First-principles data

| Crystal | Space group | Functional | Remark | Atomic volume [Å³ per atom] | lab value |
|---|---|---|---|---|---|
| In3AlSb3As | Pm | r2SCAN | - | 32.0 | - |
| Si3C | P-6m2 | PET-OMat-S (machine-learned potential) | - | 15.1 | - |
| Ca2AgInSe4 | I-42m | PBEsol | - | 30.8 | - |
| TaSiGe2 | P-4m2 | BEEF-vdW | - | 24.2 | - |
| CsKLaBiSe4 | P2/m | LAK | - | 35.1 | - |
| Al2InGaN4 | I-4 | PBEsol | - | 11.8 | - |
| HoVO4 | I41/a | PET-OMat-S (machine-learned potential) | - | 12.0 | HoVO4 (I41/amd): volume 13.30 Å³/atom (diffraction) |
| ZrAgIn2 | P4/mmm | r2SCAN | - | 20.8 | - |
| HfZr2 | P6/mmm | PBEsol | - | 21.8 | - |
| InGa3P3As | R3m | HSE06 | - | 22.3 | - |
| Rh2PtAl4 | C2/m | SevenNet-l3i5 (machine-learned potential) | - | 15.1 | - |
| Ba4Ru4AsP3F4 | I4mm | r2SCAN | - | 19.8 | - |
| Mn3Ir3Co3Pb2Si | Imm2 | r2SCAN | - | 14.4 | - |
| CaV2B6 | Immm | r²SCAN+rVV10 | - | 9.6 | - |
| Hf4Pd | I4/mmm | PBEsol | - | 20.0 | - |
| TaPt2 | Immm | PET-MAD-S 1.6 (machine-learned potential) | - | 15.8 | TaPt2 (Cmcm): volume 15.90 Å³/atom (diffraction) |
| Ca4H3F5 | Pm | PBEsol | - | 11.9 | - |
| CaIrO3 | R-3 | MACE-MPA-0 (machine-learned potential) | - | 13.0 | CaIrO3 (Cmcm): volume 11.31 Å³/atom (205 K, diffraction) |
| SrCaInN | Cmcm | r2SCAN | - | 24.4 | - |
| Zr5IrGa2 | I4/mmm | SevenNet-0 (machine-learned potential) | doubtful: it relaxed to a cell whose proportions differ from the given one's by over 8% | 19.6 | - |
| AgGa2AsSeS | C222_1 | WC | - | 23.2 | - |
| Ta8W | I4/mmm | PBEsol | - | 17.4 | - |
| InGa5Se5S | Cm | HSE06+D3 | - | 25.3 | - |
| Ba6Sr5Ca | C2/m | r2SCAN | - | 59.6 | - |
| SrCa5Se6 | P-62m | MACE-MPA-0 (machine-learned potential) | - | 27.6 | - |
| ZrCoZn | P21/m | PET-OMat-S (machine-learned potential) | - | 15.4 | - |
| Ba2SiS4 | P2_1/m | PBEsol | - | 26.1 | - |
| Mo3Pt5 | Cmmm | r2SCAN | - | 15.2 | - |
| Sc4In4Te3Se5 | Cm | r2SCAN | - | 28.1 | - |
| VPd | Pnma | SevenNet-l3i5 (machine-learned potential) | - | 14.4 | - |
| AgTaS3 | Cmcm | PET-OMAD-S (machine-learned potential) | - | 17.9 | volume 18.39 Å³/atom (diffraction) |
| ZrCuGe | P4/nmm | r2SCAN | - | 16.3 | - |